Calculated properties

TaVO5 in P21/m, (010) surface, 7.4 Å film by rSCAN -> electron affinity (EA) 5.1 eV
trigonal CdMnTe$_{2}$ in #164, (11$\bar{2}$0)-oriented surface, 4.1 Å thick by GGA-PBEsol -> VBM depth below vacuum 5.1 eV
orthorhombic LiC in #71, neutral Li on the C site, 32-atom supercell by r2SCAN meta-GGA -> total magnetization of the cell 1 μ_B, max. atomic spin moment m$_{s}$ 0.398 μ_B
orthorhombic AuCuSn$_{8}$ in #21, (0 1 0)-oriented surface, 6.1 Å thick by SevenNet-l3i5 (machine-learned potential) -> γ$_{surf}$ 0.2 J/m^2
orthorhombic LaAu in #63 by GGA-PBEsol -> unit cell dimension a 3.934 Å, lattice parameter b 11.37 Å, unit cell dimension c 4.761 Å, density ρ 10.48 g cm⁻³, nearest-neighbor distance averaged over all atoms 3.106 Å, shortest interatomic contact 3.070 Å [experiment: a = 3.95, b = 11.2, c = 4.78 Å (on the paper's own axes)]
GeSi2 in C2/m, (100) surface, 17.5 Å film, hydrogen-capped by HSE06 hybrid DFT -> VBM depth below vacuum 4.9 eV
cubic ordered AlAs$_{0.75}$P$_{0.25}$ in #215, neutral P vacancy defect, 32-atom supercell by r2SCAN meta-GGA -> total magnetization of the cell 0.999 μ_B, max. atomic spin moment m$_{s}$ 0.049 μ_B
InSbTe3 in R3m by optB88-vdW (remark: doubtful: it includes the strain energy of another functional's geometry) -> ΔH$_{f}$ -0.2 eV atom⁻¹
In2GaAlO6 in P1, neutral Ga-on-In antisite (4-fold site), 30-atom cell, from the pure elements by r2SCAN+rVV10 (remark: doubtful: it includes the strain energy of another functional's geometry) -> formation enthalpy -1.2 eV
Cd2SiGeAs4 in I-4, neutral As-on-Cd antisite (site 1 of 2), 32-atom cell, from the pure elements by GGA-PBEsol -> formation enthalpy 1.7 eV
monoclinic Sn$_{4}$Pt$_{4}$S$_{8}$Te$_{3}$Se$_{5}$ in #8 by DFT-LDA -> D(E) averaged from about 0.4 eV below to about 0.4 eV above E$_{F}$ 0.241 states/eV per atom
trigonal ordered Ga$_{0.5}$Al$_{0.5}$Te in #156, 2D sheet, 2 ML by PBE+D3 -> VBM depth below vacuum 5.2 eV
monoclinic SrCa$_{5}$ in #12, (1 0 0)-oriented surface, 13.0 Å thick by GGA-PBEsol -> D(E) averaged from about 0.2 eV below to about 0.2 eV above E$_{F}$ 1.119 states/eV per atom
Ti2N2S in Cmc21 by r2SCAN meta-GGA -> average electron effective mass 0.95 m_0
monoclinic GaScO$_{3}$ in #12, (0 0 1)-oriented surface, 11.7 Å thick by r2SCAN meta-GGA -> VBM depth below vacuum 6.9 eV
orthorhombic tin monoxide in #31 by GLLB-SC -> average electron effective mass 0.36 m_0
GeBi2Sb2Te7 in P-3m1, neutral Te-on-Bi antisite, 36-atom cell, from the pure elements by PET-OMat-S (machine-learned potential) (remark: doubtful: it includes the strain energy of another functional's geometry) -> formation enthalpy 1.0 eV
magnesium copper oxide MgCuO2 in No. 141, (001) slab, 4.5 Å film by PW91 (remark: doubtful: it includes the strain energy of another functional's geometry) -> γ$_{surf}$ 0.3 J/m^2
monoclinic TlInP$_{2}$ in #8, Cd-on-In substitution, -2% equibiaxial strain in (11$\bar{2}$0) ∥ cubic {110}, replacing 1 in every 9 by GGA-PBE -> unit cell dimension a 7.245 Å, lattice parameter b 4.325 Å, unit cell dimension c 7.243 Å, ⟨d⟩ from the doped site to its 4 NNs 2.564 Å, relative change in mean atomic volume -0.125 %
orthorhombic Cs$_{3}$HF$_{2}$ in #71, (0 0 1)-oriented surface, 19.2 Å thick by SCAN (remark: doubtful: it includes the strain energy of another functional's geometry) -> γ$_{surf}$ 0.3 J/m^2
trigonal GeSi$_{8}$C$_{3}$ in #156, neutral Si vacancy defect (site 6 of 8), 36-atom supercell by GGA-PBEsol -> largest host-atom relaxation distance 0.411 Å
trigonal In$_{3}$P$_{2}$As in #156, neutral In vacancy defect (next to 3 As and 1 P), 24-atom supercell by DFT-LDA -> calculated widest band gap in the vicinity of the Fermi level 0.240 eV, calculated electronic gap between occupied and empty levels 0.000 eV
tetragonal Li$_{3}$AgCl$_{3}$Br in #107, (1 0 0)-oriented surface, 12.9 Å thick by HSE06@PBE -> calculated smallest direct gap 4.888 eV
monoclinic W$_{3}$Ta$_{2}$MoB$_{2}$P$_{2}$ in #6 by PET-OMAD-S (machine-learned potential) (remark: doubtful: it relaxed to a cell whose proportions differ from the given one's by over 8%) -> incompressibility 262 GPa
rhombohedral PtCu in #166, (10$\bar{1}$1)-oriented surface, 4.6 Å thick by r2SCAN meta-GGA (remark: doubtful: it includes the strain energy of another functional's geometry) -> γ$_{surf}$ 1.8 J/m^2
wurtzite ZnSe in P63mc, (10-10) surface, 14.0 Å film by PBEsol+D3(BJ) -> electron affinity (EA) 4.1 eV [experiment: ZnSe (F-43m): electron affinity = 4.09 eV (300 K)]
hexagonal TaAl$_{5}$ in #182 by GGA-PBE -> unit cell dimension a 5.009 Å, unit cell dimension c 9.018 Å
hexagonal tungsten mononitride in #186, (10$\bar{1}$0)-oriented surface, 10.0 Å thick by r2SCAN+rVV10 -> calculated bandgap energy 0.0 eV
triclinic TaNb$_{5}$C$_{2}$N$_{4}$ in #1, neutral Nb vacancy defect (site 5 of 5), 24-atom supercell by SCAN -> D(E) averaged from about 0.4 eV below to about 0.4 eV above E$_{F}$ 0.323 states/eV per atom
fluorite-type SrCl2 in Fm-3m, (110) surface, 17.1 Å film by HSE06@PBE -> VBM depth below vacuum 7.1 eV
diamond-cubic Ge in Fd-3m, (001) surface, 8.6 Å film, hydrogen-capped by DFT-LDA -> electron affinity (EA) 3.7 eV
hexagonal cesium magnesium chloride in #194, (11$\bar{2}$0)-oriented surface, 7.4 Å thick by HSE06@PBE -> calculated bandgap energy 6.0 eV [experiment: bulk CsMgCl3 (P63/mmc): band gap = 8.5 eV]